DFT results

crystal; symmetry; case; measured; theory; average volume per atom [Å³/atom]
AlBN2; P-3m1, trigonal; -; -; PBE+D4; 11.9
titanium monocarbide (TiC); P63/mmc, hexagonal; -; TiC (Fm-3m): volume 10.13 Å³/atom (diffraction); WC; 11.9
SrTiO3; Pm-3m; at 20 GPa; SrTiO3 (Pm-3m) at ambient pressure: volume 11.91 Å³/atom (diffraction); SevenNet-l3i5 (machine-learned potential); 11.2
MgZn7O8; P3m1, trigonal; -; -; rigid-ion Morse (force field); 11.7
TiMoN2; P-3m1, trigonal; at 15 GPa; -; GGA-PBE; 9.5
monoclinic indium monoselenide; -; at 0.5 GPa; -; PET-OMat-S+D3(BJ) (machine-learned potential); 24.5
GaAlP2; P-4m2, tetragonal; -; -; rSCAN; 20.5
Ta3Hg; Pm-3m, cubic; -; -; GGA-PBE; 18.5
AlGa3O6; Cm, monoclinic; -; -; GFN1-xTB (tight binding); 11.1
Co4SnP; P-6m2; at 16 GPa; -; MACE-MPA-0 (machine-learned potential); 11.4
SrCd; Pm-3m, cubic; -; volume 32.07 Å³/atom (diffraction); GGA-PBE; 33.7
SrCaC2O6; Pmc21, orthorhombic; -; volume 12.24 Å³/atom (diffraction); CHGNet 0.3.0 (machine-learned potential); 12.8